Simulation summary

compound & symmetry & case & method & remark & result & measured \\
\hline
In3AlAs4 & P3m1 & - & PET-OMAD-S (machine-learned potential) & - & average lattice thermal conductivity at 300 K 12.60 W/m-K; κ$_L$ (⊥ c, 300 K) 14.09 W/m-K; lattice contribution to the c-axis thermal conductivity at 300 K 9.631 W/m-K; isotopically pure lattice thermal conductivity κ$_{pure}$ at 300 K, averaged over x, y and z 12.62 W/m-K & - \\
CdHgZn$_2$Se$_4$ & R3m & - & r²SCAN & doubtful & average lattice thermal conductivity at 300 K 1.375 W/m-K; κ$_L$ (⊥ c, 300 K) 1.763 W/m-K; lattice contribution to the c-axis thermal conductivity at 300 K 0.600 W/m-K; isotopically pure lattice thermal conductivity κ$_{pure}$ at 300 K, averaged over x, y and z 1.401 W/m-K & - \\
C & Fd-3m & +2.4% biaxial strain in the (110) plane & PET-OMAD-S (machine-learned potential) & - & average lattice thermal conductivity at 300 K 1616 W/m-K; isotopically pure lattice thermal conductivity κ$_{pure}$ at 300 K, averaged over x, y and z 2182 W/m-K & unstrained C (Fd-3m): thermal conductivity = 2200 W/(m K) (300 K) \\
MgZn$_2$O$_3$ & I-4m2 & biaxially strained by -0.75% in the (110) plane & r²SCAN & - & average lattice thermal conductivity at 300 K 33.85 W/m-K; κ$_L$ (⊥ c, 300 K) 37.95 W/m-K; isotopically pure lattice thermal conductivity κ$_{pure}$ at 300 K, averaged over x, y and z 36.62 W/m-K & - \\
Al$_2$Se$_3$ & R-3 & - & PET-OMAD-S+D3(BJ) (machine-learned potential) & - & average lattice thermal conductivity at 300 K 4.548 W/m-K; κ$_L$ (⊥ c, 300 K) 5.040 W/m-K; lattice contribution to the c-axis thermal conductivity at 300 K 3.564 W/m-K; isotopically pure lattice thermal conductivity κ$_{pure}$ at 300 K, averaged over x, y and z 4.606 W/m-K & - \\
AlB2PAs2 & Imm2 & at 15 GPa & PET-MAD-S 1.6 (machine-learned potential) & - & average lattice thermal conductivity at 300 K 128.2 W/m-K; isotopically pure lattice thermal conductivity κ$_{pure}$ at 300 K, averaged over x, y and z 129.2 W/m-K & - \\
CdZn$_3$Se$_3$Te & R3m & - & PET-MAD-S 1.6 (machine-learned potential) & doubtful & average lattice thermal conductivity at 300 K 8.112 W/m-K; κ$_L$ (⊥ c, 300 K) 8.143 W/m-K; lattice contribution to the c-axis thermal conductivity at 300 K 8.051 W/m-K; isotopically pure lattice thermal conductivity κ$_{pure}$ at 300 K, averaged over x, y and z 8.356 W/m-K & - \\
Al3PAsSb & C2221 & at 3 GPa & PET-OMat-S+D3(BJ) (machine-learned potential) & - & average lattice thermal conductivity at 300 K 24.11 W/m-K; isotopically pure lattice thermal conductivity κ$_{pure}$ at 300 K, averaged over x, y and z 24.39 W/m-K & - \\
Mg$_2$Zn$_3$O$_5$ & I-4m2 & at p = 6 GPa & PET-OMAD-S+D3(BJ) (machine-learned potential) & - & average lattice thermal conductivity at 300 K 21.78 W/m-K; κ$_L$ (⊥ c, 300 K) 26.36 W/m-K; isotopically pure lattice thermal conductivity κ$_{pure}$ at 300 K, averaged over x, y and z 23.13 W/m-K & - \\
HgZn$_5$S$_3$Se$_3$ & P3m1 & - & r²SCAN & doubtful & average lattice thermal conductivity at 300 K 3.222 W/m-K; lattice contribution to the c-axis thermal conductivity at 300 K 1.197 W/m-K & - \\
BeHg$_3$S$_4$ & P-43m & - & PET-OMAD-S (machine-learned potential) & - & average lattice thermal conductivity at 300 K 1.163 W/m-K; isotopically pure lattice thermal conductivity κ$_{pure}$ at 300 K, averaged over x, y and z 1.164 W/m-K & - \\
α-Sn & Fd-3m & +4.5% biaxial strain in the (001) plane & PET-MAD-S 1.6 (machine-learned potential) & - & average lattice thermal conductivity at 300 K 14.95 W/m-K; κ$_L$ (⊥ c, 300 K) 15.75 W/m-K; lattice contribution to the c-axis thermal conductivity at 300 K 13.35 W/m-K; isotopically pure lattice thermal conductivity κ$_{pure}$ at 300 K, averaged over x, y and z 15.69 W/m-K & unstrained Sn (β, I41/amd): thermal conductivity = 62.8 W/(m K) (273.15 K), thermal conductivity = 74 W/(m K) (single crystal, in the basal plane, 298 K), thermal conductivity = 52 W/(m K) (single crystal, along c, 298 K) \\
ZnTe & - & - & PBEsol & - & average lattice thermal conductivity at 300 K 22.66 W/m-K; isotopically pure lattice thermal conductivity κ$_{pure}$ at 300 K, averaged over x, y and z 23.92 W/m-K & thermal conductivity = 18 W/(m K) (300 K) \\
MgAl$_2$Se$_4$ & R-3m & - & PET-MAD-S 1.6+D3(BJ) (machine-learned potential) & - & average lattice thermal conductivity at 300 K 11.39 W/m-K; κ$_L$ (⊥ c, 300 K) 16.22 W/m-K; lattice contribution to the c-axis thermal conductivity at 300 K 1.738 W/m-K; isotopically pure lattice thermal conductivity κ$_{pure}$ at 300 K, averaged over x, y and z 12.18 W/m-K & - \\
ScInAl$_2$N$_4$ & P2/m & at p = 4 GPa & PET-MAD-S 1.6 (machine-learned potential) & - & average lattice thermal conductivity at 300 K 17.93 W/m-K; isotopically pure lattice thermal conductivity κ$_{pure}$ at 300 K, averaged over x, y and z 17.95 W/m-K & - \\
InAl4N5 & R-3m & at 4 GPa & PET-MAD-S 1.6+D3(BJ) (machine-learned potential) & - & average lattice thermal conductivity at 300 K 17.56 W/m-K; κ$_L$ (⊥ c, 300 K) 19.79 W/m-K; lattice contribution to the c-axis thermal conductivity at 300 K 13.09 W/m-K; isotopically pure lattice thermal conductivity κ$_{pure}$ at 300 K, averaged over x, y and z 17.57 W/m-K & - \\
MgZn$_2$S$_2$Te & Imm2 & -0.8% strain applied along the [100] axis & PET-OMAD-S (machine-learned potential) & - & average lattice thermal conductivity at 300 K 8.552 W/m-K; isotopically pure lattice thermal conductivity κ$_{pure}$ at 300 K, averaged over x, y and z 8.892 W/m-K & - \\
ilmenite-type MgGeO3 & R-3 & - & PET-OMat-S (machine-learned potential) & - & average lattice thermal conductivity at 300 K 12.36 W/m-K; κ$_L$ (⊥ c, 300 K) 13.26 W/m-K; lattice contribution to the c-axis thermal conductivity at 300 K 10.58 W/m-K; isotopically pure lattice thermal conductivity κ$_{pure}$ at 300 K, averaged over x, y and z 12.66 W/m-K & - \\
CdZnO2 & R3m & - & PBEsol & doubtful & average lattice thermal conductivity at 300 K 6.493 W/m-K; lattice contribution to the c-axis thermal conductivity at 300 K 3.599 W/m-K; isotopically pure lattice thermal conductivity κ$_{pure}$ at 300 K, averaged over x, y and z 6.679 W/m-K & - \\
MgZn$_2$SSe$_2$ & Imm2 & - & r²SCAN & - & average lattice thermal conductivity at 300 K 12.72 W/m-K; isotopically pure lattice thermal conductivity κ$_{pure}$ at 300 K, averaged over x, y and z 13.29 W/m-K & - \\
Cd$_3$HgS$_3$Se & P3m1 & - & PBEsol & doubtful & average lattice thermal conductivity at 300 K 3.010 W/m-K; lattice contribution to the c-axis thermal conductivity at 300 K 2.175 W/m-K; isotopically pure lattice thermal conductivity κ$_{pure}$ at 300 K, averaged over x, y and z 3.063 W/m-K & - \\
Mg3CdTe4 & P-43m & - & PET-OMat-S (machine-learned potential) & - & average lattice thermal conductivity at 300 K 6.226 W/m-K; isotopically pure lattice thermal conductivity κ$_{pure}$ at 300 K, averaged over x, y and z 6.380 W/m-K & - \\
Y2S2Te & Immm & - & r²SCAN & doubtful & average lattice thermal conductivity at 300 K 5.484 W/m-K; isotopically pure lattice thermal conductivity κ$_{pure}$ at 300 K, averaged over x, y and z 5.529 W/m-K & - \\
KNa$_2$AsO$_4$ & I-42m & - & r²SCAN & - & average lattice thermal conductivity at 300 K 2.418 W/m-K; κ$_L$ (⊥ c, 300 K) 2.820 W/m-K; lattice contribution to the c-axis thermal conductivity at 300 K 1.615 W/m-K; isotopically pure lattice thermal conductivity κ$_{pure}$ at 300 K, averaged over x, y and z 2.420 W/m-K & - \\
fluorite-type SrCl$_2$ & - & - & r²SCAN & - & average lattice thermal conductivity at 300 K 2.915 W/m-K; isotopically pure lattice thermal conductivity κ$_{pure}$ at 300 K, averaged over x, y and z 2.938 W/m-K & thermal conductivity = 2.11 W/(m K) (ceramic, 300 K, hot-pressed, impure, corrected for 3 vol% TiO2 opacifier) \\
anatase (TiO$_2$) & - & +0.5% strain applied along the [110] axis & PET-MAD-S 1.6 (machine-learned potential) & - & average lattice thermal conductivity at 300 K 8.198 W/m-K; κ$_L$ (⊥ c, 300 K) 9.935 W/m-K; lattice contribution to the c-axis thermal conductivity at 300 K 4.725 W/m-K; isotopically pure lattice thermal conductivity κ$_{pure}$ at 300 K, averaged over x, y and z 8.221 W/m-K & TiO2 (I41/amd): thermal conductivity = 13.9 W/(m K) (film, 345 nm, in the basal plane, 295 K, beam-offset time-domain thermoreflectance), thermal conductivity = 4.3 W/(m K) (film, 345 nm, along c, 295 K, time-domain thermoreflectance); TiO2 (anatase, I41/amd): thermal conductivity = 5.7 W/(m K) (300 nm polycrystalline sputtered film, through-thickness, electrical conductivity below 3 S/m, pulsed light heating thermoreflectance) \\
Zn$_3$CdSe$_4$ & P-43m & - & PBEsol & - & average lattice thermal conductivity at 300 K 8.008 W/m-K; isotopically pure lattice thermal conductivity κ$_{pure}$ at 300 K, averaged over x, y and z 8.209 W/m-K & - \\
wurtzite CdS & P6$_3$mc & - & PET-OMat-S (machine-learned potential) & - & average lattice thermal conductivity at 300 K 15.02 W/m-K; κ$_L$ (⊥ c, 300 K) 14.46 W/m-K; lattice contribution to the c-axis thermal conductivity at 300 K 16.14 W/m-K; isotopically pure lattice thermal conductivity κ$_{pure}$ at 300 K, averaged over x, y and z 15.70 W/m-K & thermal conductivity = 20 W/(m K) (283 K, handbook value), thermal conductivity = 14 W/(m K) (greenockite, in the basal plane), thermal conductivity = 20 W/(m K) (along c, 300 K) \\
B$_6$As$_5$N & P31m & - & r²SCAN & - & average lattice thermal conductivity at 300 K 110.8 W/m-K; κ$_L$ (⊥ c, 300 K) 113.0 W/m-K; lattice contribution to the c-axis thermal conductivity at 300 K 106.3 W/m-K; isotopically pure lattice thermal conductivity κ$_{pure}$ at 300 K, averaged over x, y and z 112.1 W/m-K & - \\
InAl$_5$Sb$_6$ & P3m1 & - & PET-OMat-S (machine-learned potential) & - & average lattice thermal conductivity at 300 K 13.17 W/m-K; κ$_L$ (⊥ c, 300 K) 15.34 W/m-K; lattice contribution to the c-axis thermal conductivity at 300 K 8.832 W/m-K; isotopically pure lattice thermal conductivity κ$_{pure}$ at 300 K, averaged over x, y and z 13.36 W/m-K & - \\
HfZrO4 & I41/a & - & r²SCAN & - & average lattice thermal conductivity at 300 K 3.353 W/m-K; κ$_L$ (⊥ c, 300 K) 3.610 W/m-K; lattice contribution to the c-axis thermal conductivity at 300 K 2.839 W/m-K; isotopically pure lattice thermal conductivity κ$_{pure}$ at 300 K, averaged over x, y and z 3.357 W/m-K & - \\
AlVO4 & Cmcm & - & PET-OMAD-S+D3(BJ) (machine-learned potential) & - & average lattice thermal conductivity at 300 K 23.89 W/m-K; isotopically pure lattice thermal conductivity κ$_{pure}$ at 300 K, averaged over x, y and z 23.92 W/m-K & - \\